Computed values

| Formula | Space group | System | expt. | Method | Result |
|---|---|---|---|---|---|
| Ca₂Cl₃F | Ibam, #72 | - | - | HSE06 | calculated Eg (direct) 6.23 eV |
| Hf3Ni5 | Cmcm | - | - | r2SCAN | total magnetic moment per atom 0.0 μ_B/atom |
| HfWO₄ | Cmmm, #65 | - | - | r2SCAN | mean atomic volume 12 Å³/atom |
| B27 TiSi | - | O in an interstitial position | - | r2SCAN | Eb of one added O atom 1.39 eV; effective volume of one added oxygen atom 10.3 Å^3; change in total cell magnetisation on addition of one oxygen atom 0.00 μB |
| Ti₂TaNb | Fm3̄m, #225 | - | - | r2SCAN | mean atomic volume 18 Å³/atom |
| Ti2SnO6 | P42/mnm | - | - | a fit to the RPA's screening (on r²SCAN's bands) | screening wave vector 1.42 Å⁻¹ |
| PtSi15B8P8 | C2 | (11-1) surface | - | r2SCAN | E_surf 1.6 J m-2 |
| Ti2Mo2C3 | R-3m | (0001) surface, sites: 2 | - | RPA, on RPBE's structures | RPA adsorption energy of CO -1.71 eV |
| Rb₂Ti₂O₅ | C2/m, #12 | - | - | r2SCAN | bulk modulus K 66 GPa |
| Na₂Ti₆O₁₃ | C2/m, #12 | neutral O vacancy, O-rich | - | r2SCAN | E_form 5.4 eV |
| BaPd₅Si₂ | Immm, #71 | - | - | r2SCAN | rigidity modulus 40 GPa; modulus of elasticity 105 GPa |
| ZnMn3O7·3H2O | R-3 | - | volume 8.52 Å³/atom (diffraction) | r²SCAN+U+rVV10 | mean atomic volume 8 Å³/atom |